Calculated properties

According to r2SCAN+rVV10, FeTaO4 in I-4m2 has a net magnetic moment of 0.00 μB/atom. According to DFT-LDA, Nb5Fe in P4/mmm, #123 (+1.6% (001) biaxial strain, out-of-plane dimension fixed) has a net magnetic moment of 0.06 μB/atom. According to r2SCAN+rVV10, MoBr3 (molybdenum tribromide) in C2/m, #12 has a net magnetic moment of 0.00 μB/atom. At the r2SCAN+SOC level, B2 TiCo (applied [001]–[110] shear of +2.25%) shows a net magnetic moment of 0.43 μB/atom. At the rVV10 level, Ta2NbVS8 in Pmm2, #25 shows a net magnetic moment of 0.15 μB/atom. At the r2SCAN+rVV10+SOC level, CrGa2S4 in P-3m1, #164 (-1.5% isotropic strain within the (0001) plane) shows a net magnetic moment of 0.55 μB/atom. At the GGA-PBEsol level, PbCrF6 in R-3, #148 (using the PbMoF6 cell parameters) shows a net magnetic moment of 0.25 μB/atom. According to PBEsol+SOC, Fe3Ge in Fm-3m, #225 (uniaxial strain ∥ [111]: +2.4%) has a net magnetic moment of 1.45 μB/atom. As measured, unstrained Fe3Ge (Fm-3m) has a saturation moment per atom of 1.323 μB (saturation magnetisation). According to GGA-PBEsol, MnGaO3 in P63/mmc, #194 has a net magnetic moment of 0.80 μB/atom. At the PBEsol+SOC level, CrIr3 in P2/m, #10 (remark: not the ground state) shows a net magnetic moment of 0.00 μB/atom. According to DFT-LDA, LiMnO2 (lithium manganese(III) oxide) in P2/c, #13 has a net magnetic moment of 0.00 μB/atom. According to r2SCAN meta-GGA, SrCo3Ga2 in P6/mmm has a net magnetic moment of 0.59 μB/atom. At the HSE06 hybrid DFT level, Ba2FeO3 in Immm shows a net magnetic moment of 0.67 μB/atom. According to HSE06 hybrid DFT, FePtNi10 in C2/m, #12 (-2.4% uniaxial deformation along [010], cell otherwise fixed) has a net magnetic moment of 1.04 μB/atom. At the r2SCAN meta-GGA level, Mn3FeAg2Al6 in I4mm, #107 (remark: doubtful: the cell isn't fully relaxed) shows a net magnetic moment of 0.88 μB/atom. At the GGA-PBEsol level, LaIrCoO6 in P312, #149 shows a net magnetic moment of 0.29 μB/atom. At the r2SCAN meta-GGA level, Cr2MoMn in R-3m, #166 (remark: doubtful) shows a net magnetic moment of 0.16 μB/atom. According to PBEsol+SOC, Ti2Si2O7 in C2/m, #12 has a net magnetic moment of 0.17 μB/atom. At the GGA-PBEsol level, MnFe2Si in Fm-3m (+1.5% uniaxial strain along [001]) shows a net magnetic moment of 0.75 μB/atom. When unstrained MnFe2Si (Fm-3m) is measured, the saturation moment per atom is 0.525 μB (magnetization). According to TPSS, CaTiZnGa in F-43m, #216 (using the CaScZnGa cell parameters) has a net magnetic moment of 0.30 μB/atom. At the DFT-LDA level, Fe5Si in C2/m shows a net magnetic moment of 1.46 μB/atom. At the r2SCAN meta-GGA level, Mn2CoGe in F-43m (+1.5% uniaxial strain along [001], other dimensions held) shows a net magnetic moment of 2.24 μB/atom. In experiments on unstrained Mn2CoGe (F-43m), the saturation moment per atom is 0.7475 μB (polycrystal, 5 K, SQUID). At the HSE06 hybrid DFT level, ScRhNi2 in P4/mmm, #123 (using the ScRhPt2 cell parameters) shows a net magnetic moment of 0.36 μB/atom. According to r2SCAN meta-GGA, VNi2Si2 in I4/mmm, #139 (using the TaNi2Si2 cell parameters) has a net magnetic moment of 0.23 μB/atom.